Computed values

TiVO4 in I-4m2, no. 119 / PBEsol / length of lattice vector a 3.744 Å / c 9.374 Å / mass density 4.114 g/cm^3 / mean nearest-neighbour (NN) spacing 1.910 Å
Ir3CdN in Pm-3m, no. 221 / PBE / length of lattice vector a 4.143 Å / mass density 16.42 g/cm^3 / mean nearest-neighbour (NN) spacing 2.243 Å
W2RuFe3 in Ama2, no. 40 / PBEsol / length of lattice vector a 7.728 Å / unit cell dimension b 8.154 Å / c 4.757 Å / mass density 14.10 g/cm^3 / mean nearest-neighbour (NN) spacing 2.449 Å / minimum first-shell coordination distance d_min of W 2.715 Å
Sr2TiSnO6 in P4/mmm, at 4 GPa / LDA / length of lattice vector a 5.535 Å / c 3.930 Å / mass density 6.038 g/cm^3 / mean nearest-neighbour (NN) spacing 2.096 Å / minimum first-shell coordination distance d_min of O 1.907 Å / longest O–neighbour distance in the first coordination sphere 2.007 Å
PtAuSn8 in C222, no. 21, -1.2% biaxial strain in the (010) plane / PBE / length of lattice vector a 6.555 Å / unit cell dimension b 11.93 Å / c 6.486 Å / mass density 8.784 g/cm^3 / mean nearest-neighbour (NN) spacing 2.838 Å / minimum first-shell coordination distance d_min of Au 2.903 Å
ScGaAl2O6 in R3, no. 146, +3% biaxial strain in the (0001) plane / PBE / length of lattice vector a 5.151 Å / c 13.42 Å / mass density 4.276 g/cm^3 / mean nearest-neighbour (NN) spacing 1.954 Å / minimum first-shell coordination distance d_min of Ga 1.976 Å / longest Ga–neighbour distance in the first coordination sphere 2.189 Å
ZrSn3Se8 in P-3m1, no. 164 / PBE+D3(BJ) / length of lattice vector a 7.643 Å / c 5.983 Å / mass density 5.921 g/cm^3 / mean nearest-neighbour (NN) spacing 2.708 Å / minimum first-shell coordination distance d_min of Se 2.706 Å / longest Se–neighbour distance in the first coordination sphere 2.741 Å
Bi2SbS3 in P-3m1, no. 164, at 1 GPa / LDA / length of lattice vector a 4.375 Å / c 8.202 Å / mass density 7.766 g/cm^3 / mean nearest-neighbour (NN) spacing 2.863 Å / minimum first-shell coordination distance d_min of Sb 2.846 Å / longest Sb–neighbour distance in the first coordination sphere 2.846 Å
lead metavanadate in Pnma, no. 62 / PBEsol / length of lattice vector a 9.771 Å / unit cell dimension b 3.620 Å / c 12.69 Å / mass density 5.994 g/cm^3 / mean nearest-neighbour (NN) spacing 1.806 Å / minimum first-shell coordination distance d_min of O 1.615 Å [experiment: a = 9.771, b = 3.684, c = 12.713 Å (on the paper's own axes), density = 5.88 g/cm³]
TaSiC2 in P63mc, +4.5% uniaxial strain along [1-100] / PBE / length of lattice vector a 3.315 Å / c 11.02 Å / mass density 7.587 g/cm^3 / mean nearest-neighbour (NN) spacing 1.974 Å / minimum first-shell coordination distance d_min of Si 1.941 Å / longest Si–neighbour distance in the first coordination sphere 2.009 Å
W3MoS4Se4 in Cm, no. 8, +1.6% biaxial strain in the (100) plane / PBE+D3(BJ) / length of lattice vector a 25.47 Å / unit cell dimension b 3.267 Å / c 5.646 Å / mass density 7.875 g/cm^3 / mean nearest-neighbour (NN) spacing 2.456 Å / minimum first-shell coordination distance d_min of S 2.406 Å
Ba4VTaO8 in C2/m, no. 12 / PBE+U / length of lattice vector a 5.752 Å / unit cell dimension b 5.745 Å / c 13.72 Å / lattice parameter β (conventional cell) 90.20 degrees
Ba4AlFeNb2O12 in Amm2 / PBE / length of lattice vector a 8.231 Å / unit cell dimension b 8.082 Å / c 8.160 Å / mass density 6.179 g/cm^3 / mean nearest-neighbour (NN) spacing 2.123 Å / minimum first-shell coordination distance d_min of Ba 2.752 Å
Zr2CN in R-3m, no. 166 / PBE / length of lattice vector a 3.292 Å / c 16.14 Å / mass density 6.857 g/cm^3 / mean nearest-neighbour (NN) spacing 2.324 Å / minimum first-shell coordination distance d_min of Zr 2.320 Å / longest Zr–neighbour distance in the first coordination sphere 2.337 Å
Pt3Cd4 in C2/m, no. 12, -1% biaxial strain in the (001) plane / PBE / length of lattice vector a 12.43 Å / unit cell dimension b 4.428 Å / c 5.618 Å / mass density 11.77 g/cm^3 / mean nearest-neighbour (NN) spacing 2.740 Å / minimum first-shell coordination distance d_min of Pt 2.712 Å
silver nickelate in R-3m, no. 166, at 5 GPa / PBE / length of lattice vector a 2.889 Å / c 17.66 Å / mass density 7.752 g/cm^3 / mean nearest-neighbour (NN) spacing 2.101 Å / avg. NN distance at the Ag site (6 neighbors) 2.550 Å [experiment: AgNiO2 (R-3m) at ambient pressure: a = 2.939, c = 18.37 Å (diffraction)]
AsTaO4 in Cmmm, at 1.5 GPa / PBEsol / length of lattice vector a 6.713 Å / unit cell dimension b 6.866 Å / c 3.102 Å / mass density 7.430 g/cm^3 / mean nearest-neighbour (NN) spacing 2.000 Å / minimum first-shell coordination distance d_min of Ta 1.959 Å
Li8HfO6 in R-3, no. 148, at 3 GPa / PBEsol / length of lattice vector a 5.391 Å / c 15.22 Å / mass density 4.292 g/cm^3 / mean nearest-neighbour (NN) spacing 1.905 Å / minimum first-shell coordination distance d_min of Li 1.853 Å / longest Li–neighbour distance in the first coordination sphere 2.587 Å
Sr2ZrRuO6 in C2/m, no. 12 / PBE / length of lattice vector a 9.888 Å / unit cell dimension b 5.715 Å / c 5.755 Å / mass density 5.804 g/cm^3 / mean nearest-neighbour (NN) spacing 2.123 Å / lattice parameter β (conventional cell) 125.4 degrees
CuBiAsCl in R3m, no. 160, at 2 GPa / PBE+D3(BJ) / length of lattice vector a 3.832 Å / c 23.85 Å / mass density 6.289 g/cm^3 / mean nearest-neighbour (NN) spacing 2.426 Å / minimum first-shell coordination distance d_min of As 2.325 Å / longest As–neighbour distance in the first coordination sphere 2.325 Å
Co5Pd in P-3m1, no. 164, -1.6% uniaxial strain along [1-100] / PBEsol / length of lattice vector a 2.503 Å / c 24.38 Å / mass density 9.958 g/cm^3 / mean nearest-neighbour (NN) spacing 2.434 Å / minimum first-shell coordination distance d_min of Pd 2.503 Å / longest Pd–neighbour distance in the first coordination sphere 2.856 Å
Bi2O2ClBr, two-dimensional crystal / PBEsol / length of lattice vector a 3.866 Å / unit cell dimension b 7.727 Å / mean nearest-neighbour (NN) spacing 2.572 Å / thickness between the outermost atoms 5.693 Å
Sr2RuSnO6 in C2/m, no. 12 / PBEsol / length of lattice vector a 9.723 Å / unit cell dimension b 5.604 Å / c 5.708 Å / mass density 6.430 g/cm^3 / mean nearest-neighbour (NN) spacing 2.093 Å / lattice parameter β (conventional cell) 125.4 degrees
CoAgAl2 in P4/mmm, no. 123, spins ferromagnetic / PBEsol / length of lattice vector a 2.850 Å / c 6.702 Å / mass density 6.733 g/cm^3 / mean nearest-neighbour (NN) spacing 2.540 Å